Computed values

Sc2PdCu2 (space group I4/mmm)
functional: r2SCAN meta-GGA
shear modulus: 45 GPa
Young's modulus: 119 GPa

monoclinic Cd$_{3}$Ni$_{3}$(AsO$_{4}$)$_{4}$ (space group P2$_{1}$/c)
functional: r²SCAN+U
shear modulus: 31 GPa
Young's modulus: 82 GPa

PrLuO3 (space group Pnma)
functional: r²SCAN+rVV10
shear modulus: 77 GPa
Young's modulus: 200 GPa

triclinic Fe$_{3}$Al$_{2}$Si$_{3}$ (space group P$\bar{1}$)
functional: r2SCAN meta-GGA
shear modulus: 132 GPa
Young's modulus: 321 GPa
measured: shear modulus = 102 GPa (polycrystal, 98% dense, ultrasonic sound velocities), Young's modulus = 249 GPa (polycrystal, 98% dense, ultrasonic sound velocities)

BaFeTeO6 (space group C2)
functional: r2SCAN meta-GGA
shear modulus: 40 GPa
Young's modulus: 105 GPa

orthorhombic Al$_{5}$O$_{6}$(BO$_{3}$) (space group Cmc2$_{1}$)
functional: r2SCAN meta-GGA
shear modulus: 84 GPa
Young's modulus: 218 GPa
measured: shear modulus = 85 GPa (ceramic, 99% dense), Young's modulus = 214 GPa (ceramic, 99% dense)

orthorhombic Sc$_{12}$Co$_{5}$Al (space group Immm)
functional: DFT (PBEsol)
shear modulus: 41 GPa
Young's modulus: 105 GPa

tetragonal MnFe$_{2}$Ga$_{3}$ (space group P4/mmm)
functional: r2SCAN meta-GGA
shear modulus: 67 GPa
Young's modulus: 170 GPa

hexagonal Rh$_{3}$In (space group P6$_{3}$/mmc)
functional: r2SCAN meta-GGA
shear modulus: 75 GPa
Young's modulus: 200 GPa

cubic ordered GaSb$_{0.75}$As$_{0.25}$ (space group P$\bar{4}$3m)
functional: r²SCAN+rVV10
shear modulus: 37 GPa
Young's modulus: 92 GPa

orthorhombic Y$_{3}$IrGa$_{3}$ (space group Cmcm)
functional: r2SCAN meta-GGA
shear modulus: 44 GPa
Young's modulus: 114 GPa

orthorhombic Lu$_{2}$BeO$_{4}$ (space group Pnma)
functional: r2SCAN meta-GGA
shear modulus: 69 GPa
Young's modulus: 177 GPa

tetragonal Ti$_{5}$Te$_{4}$ (space group I4/m)
functional: DFT (PBEsol)
shear modulus: 45 GPa
Young's modulus: 113 GPa

SrSb3O7 (space group Pnma)
functional: r2SCAN meta-GGA
shear modulus: 23 GPa
Young's modulus: 59 GPa

orthorhombic Ag$_{2}$Se (space group P2$_{1}$2$_{1}$2$_{1}$)
functional: r2SCAN meta-GGA
shear modulus: 14 GPa
Young's modulus: 39 GPa

CuGeAsS (space group R3m)
functional: r2SCAN meta-GGA
shear modulus: 40 GPa
Young's modulus: 101 GPa

KAuSe (space group Cmcm)
functional: r2SCAN meta-GGA
shear modulus: 7 GPa
Young's modulus: 19 GPa

cubic PdAl$_{2}$ (space group Fm$\bar{3}$m)
functional: r2SCAN meta-GGA
shear modulus: 39 GPa
Young's modulus: 105 GPa

hexagonal SmRhSn (space group P$\bar{6}$2m)
functional: r2SCAN meta-GGA
shear modulus: 32 GPa
Young's modulus: 88 GPa

MgAl2Ge2O8 (space group P-1)
functional: r²SCAN+rVV10
shear modulus: 39 GPa
Young's modulus: 104 GPa

tetragonal FeRh$_{5}$Ga$_{4}$ (space group P4/mmm)
functional: r2SCAN meta-GGA
shear modulus: 82 GPa
Young's modulus: 218 GPa

orthorhombic ordered Hf$_{0.5}$Ti$_{1.5}$N (space group Amm2)
functional: r2SCAN meta-GGA
shear modulus: 112 GPa
Young's modulus: 285 GPa

monoclinic HfW$_{2}$O$_{8}$ (space group C2/c)
functional: r2SCAN meta-GGA
shear modulus: 47 GPa
Young's modulus: 123 GPa

orthorhombic TmZr$_{2}$Sn (space group Cmcm)
functional: r2SCAN meta-GGA
shear modulus: 48 GPa
Young's modulus: 120 GPa

tetragonal Ga$_{2}$MoO$_{6}$ (space group P4$_{2}$/mnm)
functional: r²SCAN+rVV10
shear modulus: 103 GPa
Young's modulus: 268 GPa

tetragonal Zr$_{3}$Ag$_{4}$Zn$_{2}$ (space group I4/mmm)
functional: r2SCAN meta-GGA
shear modulus: 30 GPa
Young's modulus: 81 GPa

cubic MnPt$_{12}$In$_{3}$ (space group Im$\bar{3}$m)
functional: r2SCAN meta-GGA
shear modulus: 69 GPa
Young's modulus: 187 GPa

monoclinic Sr$_{2}$Ca(BO$_{3}$)$_{2}$ (space group C2/m)
functional: r2SCAN meta-GGA
shear modulus: 44 GPa
Young's modulus: 116 GPa

hexagonal Nb$_{3}$AlB$_{8}$ (space group P6/mmm)
functional: r2SCAN meta-GGA
shear modulus: 168.2 GPa
Young's modulus: 414 GPa

orthorhombic LiY$_{6}$Ni$_{2}$ (space group Immm)
functional: DFT (PBEsol)
shear modulus: 16 GPa
Young's modulus: 44 GPa

orthorhombic Sc$_{4}$AsSe$_{2}$ (space group Cmcm)
functional: r2SCAN meta-GGA
shear modulus: 36 GPa
Young's modulus: 96 GPa

monoclinic Hf$_{2}$Zr$_{2}$O (space group C2/m)
functional: DFT (PBEsol)
shear modulus: 66 GPa
Young's modulus: 171 GPa